DFT results

ordered CdSe0.5Te0.5 (P-4m2) | PBEsol | bulk elastic modulus: 46 GPa
B27-titanium monoboride | PET-MAD-S 1.6 (machine-learned potential) | bulk elastic modulus: 167 GPa
Ga5N2As2Sb (R3m) | PET-OMAD-S (machine-learned potential) | bulk elastic modulus: 77 GPa
Co4RhNi (P-6m2) | LDA | bulk elastic modulus: 263 GPa
Mg3Cu4Sn (I4/mmm) | PBEsol | bulk elastic modulus: 85 GPa
K2AlH5 (P4/mmm) | PET-OMat-S (machine-learned potential) | bulk elastic modulus: 19 GPa
ordered FeAl1.5Ga0.5 (C2), at the lattice parameters of Ru2Al3Ga | PBEsol | bulk elastic modulus: 108 GPa
Pb4Po3Te (Pm-3m) | PET-MAD-S 1.6 (machine-learned potential) | bulk elastic modulus: 38 GPa
Pb2LaTaO6 (R-3) | PBEsol | bulk elastic modulus: 105 GPa
NpSbSe (P4/nmm) | PET-OMat-S (machine-learned potential) | bulk elastic modulus: 58 GPa
NbIr2Co (P4/mmm) | SevenNet-0 (machine-learned potential) | bulk elastic modulus: 273 GPa
C14H18Br2At2N2 (P-1) | PET-MAD-S 1.6 (machine-learned potential) | bulk elastic modulus: 4 GPa
tetradymite-type Sb2SeTe2 (R-3m) | LDA | bulk elastic modulus: 42 GPa [expt.: bulk modulus 44 GPa (powder, high-pressure X-ray diffraction)]
LaPt3B (P4mm) | PET-OMat-S (machine-learned potential) | bulk elastic modulus: 161 GPa
Sc2SeTe2 (R-3m) | rVV10 | bulk elastic modulus: 34 GPa
K2TaBr6 (Fm-3m) | WC | bulk elastic modulus: 17 GPa
MnRuRhGe (F-43m) | LDA | bulk elastic modulus: 255 GPa
Co4AgFe (Pmm2) | EAM (force field) | bulk elastic modulus: 146 GPa
LaTeSe2O (P4/nmm) | MACE-MPA-0 (machine-learned potential) | bulk elastic modulus: 63 GPa
Nb2TaAl (P4/mmm) | WC | bulk elastic modulus: 173 GPa
thallium hexafluoroantimonate (TlSbF6) (R-3m), relaxed from R-3m | LDA | bulk elastic modulus: 37 GPa
Co5Al (P-62m) | PET-OMat-S (machine-learned potential) | bulk elastic modulus: 173 GPa
GdSc2ZnN (P4/mmm) | MACE-MPA-0 (machine-learned potential) | bulk elastic modulus: 97 GPa
MgCd5S2Te4 (P3m1) | PET-OMat-S (machine-learned potential) | bulk elastic modulus: 39 GPa
Mg2HgSe2Te (Cm) | r2SCAN | bulk elastic modulus: 45 GPa
CsBe4As3 (P4/mmm) | PBEsol | bulk elastic modulus: 50 GPa
Hf2CoIr2NiAl2 (P-4m2) | PET-OMat-S (machine-learned potential) | bulk elastic modulus: 186 GPa
MgScAlHfO6 (R3), at the lattice parameters of MgAlGaHfO6 | MACE-MPA-0 (machine-learned potential) | bulk elastic modulus: 205 GPa
FeC4N6 (P42/mnm) | PET-OMat-S+D3(BJ) (machine-learned potential) | bulk elastic modulus: 71 GPa
TiCuGa2 (Cmcm), at the lattice parameters of ScCuGa2 | r2SCAN | bulk elastic modulus: 86 GPa
Mg2PtO4 (Cmmm) | PBEsol | bulk elastic modulus: 116 GPa
TiCuSi (P63/mmc) | r2SCAN | bulk elastic modulus: 158 GPa